DFT results

DFT (LDA) predicts that intermetallic V₂Ni₃Zn (P4/mmm) has a density of states N(E) averaged over approximately EF ± 0.4 eV of 0.800 states/eV per atom.
HSEsol predicts that monoclinic zinc tungstate has a computed electronic band gap of 4.4 eV.
rev-vdW-DF2 predicts that the copper bismuth oxide CuBiO₂ (Pma2) (at 5 GPa) has a cell length a of 4.534 Å, a b-axis length of 5.341 Å, a c-axis length of 4.590 Å, a ρ of 9.101 g/cm3, a ⟨dNN⟩ of 2.121 Å and a min. Bi–1NN distance of 2.185 Å.
DFT-PBEsol predicts that AuSn (R-3m) has a density of states N(E) averaged over approximately EF ± 0.2 eV of 0.426 states/eV per atom, an average Fermi velocity of 13.44 10⁵ m/s, a shear modulus (VRH average) of 14.86 GPa, a Hill-averaged Young's modulus of 41.68 GPa, a relative energy vs. the P4/mmm polymorph of -92.21 meV/atom and a Poisson's ratio (Hill) of 0.403. In experiments on AuSn (hexagonal, P63/mmc), the Poisson's ratio is 0.3 (resonance). In experiments on AuSn (δ, P63/mmc), the Young's modulus is 87 GPa (bulk specimen, nanoindentation).
DFT-PBEsol gives intermetallic Pd₇Au₂ (P3̄1m) a density of states N(E) averaged over approximately EF ± 0.2 eV of 1.607 states/eV per atom.
DFT-HSE06 predicts that the lanthanum ruthenium platinum silicide LaRuPtSi₂ (P4/nmm) has a density of states N(E) averaged over approximately EF ± 0.2 eV of 0.310 states/eV per atom.
DFT-r2SCAN predicts that PbGe2SeTe2 (I4/mmm) has a cell volume per atom of 28 Å³/atom.
DFT-HSE06 predicts that Cu3N (Pm-3m) (+0.8% biaxial strain in the (110) plane) has a computed electronic band gap of 0.9 eV. Experiment gives unstrained Cu3N (anti-ReO3, Pm-3m) an optical gap of 1.92 eV (UV-vis absorption).
GLLB-SC gives W2Mo2SSe7 (P3m1) an orientationally averaged effective hole mass (harmonic average) of 1.284 m₀.
SevenNet-l3i5 (machine-learned potential) gives intermetallic Hf₃Nb₃Ru₄Ir₂ (P4/mmm) a lowest q = 0 optical phonon frequency ν_opt (minus sign if imaginary) of -66.84 cm⁻¹.
DFT-r2SCAN predicts that intermetallic MnFe₂Co₄Ni₂ (P3m1) has a density of states N(E) averaged over approximately EF ± 0.2 eV of 0.880 states/eV per atom, a spin polarisation near the Fermi level of -54.12 % and a highest spin magnetic moment among all atomic sites of 2.788 Bohr magnetons.
DFT-PBEsol gives the scandium niobium oxide ScNb₂O₆ (P2₁/c) a density of states N(E) averaged over approximately EF ± 0.4 eV of 0.384 states/eV per atom.
MS2 gives intermetallic Pt₃AgZn₂ (P4/mmm) a density of states N(E) averaged over approximately EF ± 0.2 eV of 0.293 states/eV per atom.
LAK gives GeO₈Sr₄Ti (Cmmm) a computed minimum direct band gap of 3.558 eV.
DFT (LDA) gives the potassium iridium bromide K₂IrBr₅ (P4/mmm) a computed electronic band gap of 0.0 eV.
BLYP gives the molybdenum chromium tantalum nitride Mo₂CrTaN₄ (P3̄m1) a ΔHf of -0.7 eV per atom.